At the DFT-HSE06 level, cubic perovskite calcium stannate shows a theoretical minimum direct band gap of 4.568 eV.
According to DFT-HSE06, Al3InP2Sb2 (R3m) (+1.5% biaxial strain in the (0001) plane) has a theoretical minimum direct band gap of 1.106 eV, an energy relative to the unstrained structure of 5.017 meV/atom and a mean in-plane normal stress in the tension-positive convention of 2.015 GPa.
At the HISS+SOC level, sodium hydrosulfide (P21/m) shows a theoretical minimum direct band gap of 4.984 eV.
According to CAM-B3LYP, Li2MgTe4Th (P2/m) has a theoretical minimum direct band gap of 4.317 eV, a G_VRH of 15.90 GPa, a Young's modulus E in the Hill approximation of 40.85 GPa, a polycrystalline Poisson's ratio ν (Hill average) of 0.285, a longitudinal sound speed in the polycrystalline material of 3.092 km s⁻¹ and a transverse sound velocity vt of the polycrystalline aggregate of 1.697 km s⁻¹.
According to DFT-HSE06, Rb4AuCl3 (Cmmm) has a theoretical minimum direct band gap of 3.959 eV.
At the MN12-L level, AlGa3Se6 (P1) (on the lattice of AlGa3S6) shows a theoretical minimum direct band gap of 1.800 eV.
According to WC, CdO6PbSb2 (R3) has a theoretical minimum direct band gap of 1.518 eV.
According to DFT-HSE06, Li5PS (P4/mmm) (+1.6% uniaxial strain along [001], other dimensions held) has a theoretical minimum direct band gap of 2.894 eV.
At the DFT-HSE06 level, CdMg3O4 (P4/nmm) shows a theoretical minimum direct band gap of 4.250 eV.
According to GW (G0W0 from r2SCAN), Cs2LiNaSe2 (P-4m2) has a theoretical minimum direct band gap of 4.253 eV.
At the HSE12 level, boron nitride (P-6m2) shows a theoretical minimum direct band gap of 6.284 eV. In experiments on BN (hexagonal (h-BN), P63/mmc), the smallest direct gap is 6.4 eV (film, 300 K, photocurrent spectroscopy).
According to DFT-HSE06, CuLaSe2 (R-3m) has a theoretical minimum direct band gap of 3.414 eV.
According to DFT-r2SCAN, Sr2InO3H (I4mm) has a theoretical minimum direct band gap of 3.824 eV.
At the DFT-PBEsol level, silver metaborate (C2/m) shows a theoretical minimum direct band gap of 1.802 eV.
At the evGW@r2SCAN level, AlIn3P3Sb (Pmm2) shows a theoretical minimum direct band gap of 1.339 eV.
At the DD-r2SCANH level, AlCs2ScTe4 (C2) (+2% biaxial strain in the (001) plane) shows a theoretical minimum direct band gap of 3.781 eV.